DFT results

## MnBi [P6_3/mmc]
PBEsol results
net magnetization: 1.68 Bohr magnetons per atom
measured: saturation moment per atom 1.98 μB (low-temperature phase)

## Na4CuNiF8 [I4/mcm]
r2SCAN results
net magnetization: 0.21 Bohr magnetons per atom

## HfCrSb2 [P-3m1]
PBEsol results
net magnetization: 0.00 Bohr magnetons per atom

## Ba2ZrFeO6 [Fm-3m]
r2SCAN results
net magnetization: 0.40 Bohr magnetons per atom

## MnFeTe2 [P-3m1]
PBEsol results
net magnetization: 1.19 Bohr magnetons per atom

## MnGa2PbO6 [P-6m2]
PBEsol results
net magnetization: 0.39 Bohr magnetons per atom

## Cr4AlSnC2 [P-6m2], +1.2% biaxial strain in the (0001) plane
PBE+D2 results
net magnetization: 0.32 Bohr magnetons per atom

## Mo4AlS8 [F-43m], under an applied pressure of 4.5 GPa
r2SCAN results
net magnetization: 0.08 Bohr magnetons per atom

## CoAl3 [P-6m2]
PBEsol results
net magnetization: 0.09 Bohr magnetons per atom

## FeB [Pnma], under uniaxial strain of -1.2% in the [010] direction
PBEsol results
net magnetization: 0.56 Bohr magnetons per atom
measured: unstrained FeB (FeB type, Pnma): saturation moment per atom 0.56 μB (bulk magnetic measurements)

## Rb2LiMoF6 [Fm-3m], constrained to the Cs2LiMoF6 lattice
r2SCAN results
net magnetization: 0.30 Bohr magnetons per atom

## Sr4Fe4O11 [Cmmm]
HSE06 results
net magnetization: 0.95 Bohr magnetons per atom

## A15 V3Ga
PBE results
remark: doubtful
net magnetization: 0.00 Bohr magnetons per atom

## KNiVO4 [R-3]
r2SCAN results
net magnetization: 0.00 Bohr magnetons per atom

## Pr2CuS4 [I4/mmm], under an applied pressure of 2 GPa
PBEsol results
net magnetization: 0.54 Bohr magnetons per atom

## Mn2SeTe [P2/m], under uniaxial strain of +1.5% in the [001] direction
rSCAN results
net magnetization: 0.00 Bohr magnetons per atom

## RbMn7O12 [Im-3]
r2SCAN results
net magnetization: 1.30 Bohr magnetons per atom

## LaCoO3 [Imma], -4.5% isotropic strain within the (010) plane
WC results
net magnetization: 0.18 Bohr magnetons per atom
measured: LaCoO3 (phase not stated): saturation moment per atom 0.14 μB (epitaxial film under tensile strain)

## MnCo2NiB2 [Cm]
LAK results
net magnetization: 1.13 Bohr magnetons per atom

## CoZnOS [P3m1], -1.2% isotropic strain within the (0001) plane
PBEsol results
net magnetization: 0.73 Bohr magnetons per atom

## TiPtSe2Te2 [P-3m1], under an applied pressure of 2 GPa
HSE06 results
net magnetization: 0.04 Bohr magnetons per atom

## MnZn [Pm-3m]
r2SCAN results
remark: not the ground state
net magnetization: 1.87 Bohr magnetons per atom

## BaCaVO4 [I4mm], on the lattice of SrCaVO4
revTPSS results
net magnetization: 0.12 Bohr magnetons per atom

## CoFe [Pm-3m]
PBE results
net magnetization: 2.28 Bohr magnetons per atom
measured: saturation moment per atom 2.35 μB (CuZn type, 0 K, ordered state)

## CsMnBi [P4/nmm], on the lattice of RbMnBi
HSE06 results
net magnetization: 0.00 Bohr magnetons per atom

## CoNi5O6 [P-3m1], +2.4% biaxial strain in the (0001) plane
PBEsol results
net magnetization: 0.08 Bohr magnetons per atom

## NiAs-type CrSb
WC results
net magnetization: 1.37 Bohr magnetons per atom

## alpha-Fe
revPBE results
net magnetization: 2.26 Bohr magnetons per atom
measured: saturation moment per atom 2.2 μB (bcc)

## FeNi [R-3m]
r2SCAN results
net magnetization: 1.72 Bohr magnetons per atom
measured: FeNi (alloy, Fm-3m): saturation moment per atom 1.64 μB (magnetic induction)

## Cr5Te8 [P-3m1]
PBE results
net magnetization: 1.10 Bohr magnetons per atom
measured: CrTe1.6 (alloy, C2/m): saturation moment per atom 0.9231 μB (saturation magnetization)

## VFeC [P3m1], under uniaxial strain of +1.6% in the [0001] direction
r2SCAN results
net magnetization: 0.63 Bohr magnetons per atom

## Sr2Cr2In [C2/c]
PBE results
net magnetization: 0.00 Bohr magnetons per atom